Simulation summary

Tl3VO4 (Ama2) was studied in DFT-HSE06, where its calculated bandgap energy equals 3.19 eV. Within DFT-HSE06, NaAg3Bi2O6 (C2) is found to have a calculated bandgap energy of 2.19 eV. KMn2Sb2 (I4/mmm) was studied in DFT-r2SCAN, where its calculated bandgap energy equals 0.00 eV. Within DFT-HSE06, CaThI6 (P-31c) is found to have a calculated bandgap energy of 3.88 eV. AgTaO3 (R-3) was studied in DFT-r2SCAN, where its calculated bandgap energy equals 2.71 eV. In experiments on Li2La2Ti3O10 (I4/mmm), the band gap is 3.64 eV (powder). layered perovskite Li2La2Ti3O10 was studied in r2SCAN+U, where its calculated bandgap energy equals 2.75 eV. CaBe2N2 (I4/mcm) was studied in DFT-HSE06, where its calculated bandgap energy equals 3.67 eV. Within DFT-r2SCAN, MnPd2Be (P4/mmm) is found to have a calculated bandgap energy of 0.00 eV. RbBaFe4P4 (P4/mmm) was studied in DFT-r2SCAN, where its calculated bandgap energy equals 0.00 eV. Within DFT-PBE, La5Ru2Sn (I4/mcm) is found to have a calculated bandgap energy of 0.00 eV. cristobalite-type BAsO4 (I-4) was studied in DFT-PBE, where its calculated bandgap energy equals 4.46 eV. monoclinic double perovskite La2MnFeO6 was studied in r2SCAN+U, where its calculated bandgap energy equals 0.70 eV. Bi2TaO4F3 (Cm) was studied in DFT-HSE06, where its calculated bandgap energy equals 3.64 eV. Within DFT-HSE06, Pb2HfZrO6 (Cm) is found to have a calculated bandgap energy of 3.68 eV. Within HSE06+D3, SrMgI4 (P2/m) is found to have a calculated bandgap energy of 3.90 eV. Within DFT-HSE06, NaMnF3 (Pnma) is found to have a calculated bandgap energy of 4.93 eV. K2TiSiO5 (C2/m) was studied in DFT-r2SCAN, where its calculated bandgap energy equals 4.19 eV. Experiment gives Ba2Mn2Sb2O (P63/mmc) a band gap of 0.59 eV (single crystal, transport gap). Ba2Mn2Sb2O (P63/mmc) was studied in DFT-r2SCAN, where its calculated bandgap energy equals 0.79 eV. Cs2Cu3ZrF12 (R-3m) was studied in DFT-HSE06, where its calculated bandgap energy equals 4.73 eV. Within DFT-r2SCAN, BaNiF4 (Cmc21) is found to have a calculated bandgap energy of 3.23 eV. Within DFT-r2SCAN, Rb2CrO4 (P-3m1) is found to have a calculated bandgap energy of 3.40 eV. Li3PaSe4 (P2/c) was studied in r2SCAN+rVV10, where its calculated bandgap energy equals 1.56 eV. Within DFT-HSE06, LiCa2AuP2 (P-6m2) is found to have a calculated bandgap energy of 0.37 eV. Fe9Cr3O16 (C2/m) was studied in r2SCAN+U, where its calculated bandgap energy equals 0.66 eV. Lu2InF7 (Cmmm) was studied in DFT-HSE06, where its calculated bandgap energy equals 5.21 eV. Ba2BeO3 (Cmc21) was studied in DFT-HSE06, where its calculated bandgap energy equals 3.62 eV. Ba2O(O2) (P4/mmm) was studied in GW (G0W0 from HSE06), where its calculated bandgap energy equals 3.45 eV. Within DFT-HSE06, TlAs2O6 (P-31m) is found to have a calculated bandgap energy of 2.07 eV. Within r2SCAN+rVV10, KLi2As (Pmmn) is found to have a calculated bandgap energy of 1.20 eV. ClF5 (Cmc21) was studied in DFT-r2SCAN, where its calculated bandgap energy equals 4.06 eV. Within DFT-HSE06, CaCO3 (R32) is found to have a calculated bandgap energy of 6.97 eV. Within DFT-HSE06, BaW2O7 (P-6m2) is found to have a calculated bandgap energy of 6.03 eV.